First-principles data

HfNbNi2 (space group P4/mmm)
functional: PET-OMat-S (machine-learned potential)
remark: without LO-TO splitting
highest phonon wavenumber at q = 0 (without LO–TO splitting): 197 cm⁻¹

ordered Sn0.2Si0.8C (space group P3m1), +4.5% [11-20] uniaxial strain, lateral dimensions fixed
functional: GGA-PBEsol
remark: without LO-TO splitting
highest phonon wavenumber at q = 0 (without LO–TO splitting): 886 cm⁻¹

Ga2NP (space group P3m1), on the lattice of Al2NP
functional: GGA-PBEsol
remark: without LO-TO splitting
highest phonon wavenumber at q = 0 (without LO–TO splitting): 585 cm⁻¹

AgPd2Ge (space group Fm-3m)
functional: PET-OMat-S (machine-learned potential)
remark: without LO-TO splitting
highest phonon wavenumber at q = 0 (without LO–TO splitting): 171 cm⁻¹

Tl2AgTiF6 (space group Fm-3m)
functional: SevenNet-l3i5 (machine-learned potential)
remark: without LO-TO splitting
highest phonon wavenumber at q = 0 (without LO–TO splitting): 496 cm⁻¹

HfNb3O8 (space group Immm)
functional: MACE-MPA-0 (machine-learned potential)
remark: without LO-TO splitting
highest phonon wavenumber at q = 0 (without LO–TO splitting): 567 cm⁻¹

Sc2AlN3 (space group P-3m1), uniaxial strain ε = +2% along [1-100]
functional: GGA-PBEsol
remark: without LO-TO splitting
highest phonon wavenumber at q = 0 (without LO–TO splitting): 691 cm⁻¹

Ga2AlP3 (space group P3m1), -1% biaxial strain in the (0001) plane
functional: GFN1-xTB (tight binding)
remark: without LO-TO splitting
highest phonon wavenumber at q = 0 (without LO–TO splitting): 382 cm⁻¹

fluorite-type NiSi2
functional: r2SCAN meta-GGA
remark: without LO-TO splitting
highest phonon wavenumber at q = 0 (without LO–TO splitting): 334 cm⁻¹

xenotime YPO4
functional: GGA-PBE
remark: without LO-TO splitting
highest phonon wavenumber at q = 0 (without LO–TO splitting): 1011 cm⁻¹
expt.: highest zone-centre phonon = 1056 cm⁻¹ (295 K, micro-Raman)

GeSi2 (space group P-3m1), (0001)-plane biaxial strain: +3.6%
functional: Tersoff (force field)
remark: without LO-TO splitting
highest phonon wavenumber at q = 0 (without LO–TO splitting): 500 cm⁻¹

ordered CdS0.5Te0.5 (space group P3m1), (0001)-plane biaxial strain: +3%
functional: GGA-PBEsol
remark: without LO-TO splitting
highest phonon wavenumber at q = 0 (without LO–TO splitting): 251 cm⁻¹

SnGe (space group C2/m), +2.25% biaxial strain in the (001) plane, other dimensions held
functional: GGA-PBEsol
remark: without LO-TO splitting
highest phonon wavenumber at q = 0 (without LO–TO splitting): 153 cm⁻¹

Al2AsBi (space group P-4m2)
functional: GGA-PBE
remark: without LO-TO splitting
highest phonon wavenumber at q = 0 (without LO–TO splitting): 316 cm⁻¹

HfSSe, sheet
functional: GGA-PBE
remark: without LO-TO splitting
highest phonon wavenumber at q = 0 (without LO–TO splitting): 301 cm⁻¹

wurtzite SiGe (space group P63mc), +2.4% uniaxial strain along [11-20]
functional: GFN1-xTB (tight binding)
remark: without LO-TO splitting
highest phonon wavenumber at q = 0 (without LO–TO splitting): 329 cm⁻¹
expt.: Si0.5Ge0.5 (diamond-type random alloy, Fd-3m): highest zone-centre phonon = 490 cm⁻¹ (film, 300 K, Raman scattering)